ZnAlGaSe2STe (P1, triclinic)
functional: DFT-r2SCAN
formation energy: -0.8 eV/atom

InBPSb (R3m, rhombohedral)
functional: DFT-r2SCAN
lowest optical phonon at the zone centre (negative if imaginary): 14.41 cm⁻¹

zirconium indium sulfide (Zr2InS) (R3m, rhombohedral)
functional: DFT-PBEsol
theoretical band gap: 0.0 eV

MgGaAsO (Pca21, orthorhombic)
functional: MACE-MPA-0 (machine-learned potential)
remark: without LO-TO splitting
highest zone-center phonon: 373 cm-1

Al2BP2As (I-4m2, tetragonal)
functional: DFT-r2SCAN
lattice constant a: 3.654 Å
lattice constant c: 16.24 Å
density: 3.087 g/cm³
mean distance to the nearest neighbour: 2.236 Å
shortest distance from Al to its first shell of neighbours: 2.337 Å
longest distance from Al to its first shell of neighbours: 2.381 Å

rock-salt ScS (Fm-3m, cubic)
functional: HSEsol
volume: 17 Å³/atom
experimental value: volume 17.23 Å³/atom (diffraction)

Y2GeBr2 (R-3m, rhombohedral)
functional: rVV10
theoretical smallest direct gap: 0.536 eV

Y2Se2Te (Immm, orthorhombic)
functional: DFT-r2SCAN
electron effective mass: 0.41 m_e

Cs2Be2Br5Cl (Cm, monoclinic)
functional: EV93
electron effective mass: 0.41 m_e

lithium iron iodide (LiFeI4) (I-4, tetragonal)
functional: LAK
remark: not the ground state
magnetic moment: 0.8 μB/atom

Zr2CoNi (P21/m), at 4 GPa
functional: DFT-PBEsol
density of states within about 0.2 eV of the Fermi level: 0.808 states/eV per atom

intermetallic TaPd2 (Cmcm, orthorhombic), (001) biaxial strain, ε = -0.8%
functional: DFT-PBEsol
lattice constant a: 8.292 Å
lattice constant b: 4.693 Å
lattice constant c: 4.743 Å
density: 14.17 g/cm³
mean distance to the nearest neighbour: 2.709 Å
shortest distance from Ta to its first shell of neighbours: 2.709 Å

Mg2ScPd3 (P4/mmm)
functional: PET-OMAD-S (machine-learned potential)
remark: without LO-TO splitting
highest zone-center phonon: 299 cm-1

CsPdO6I (P312, trigonal)
functional: PBEsol+DMFT
theoretical band gap: 2.7 eV

intermetallic CaPd3Au2 (P6/mmm, hexagonal)
functional: DFT-PBEsol
volume: 18 Å³/atom

PdNiGeSi (Pmc21, orthorhombic)
functional: SevenNet-0 (machine-learned potential)
remark: doubtful: it relaxed to a cell whose proportions differ from the given one's by over 8%
volume: 14 Å³/atom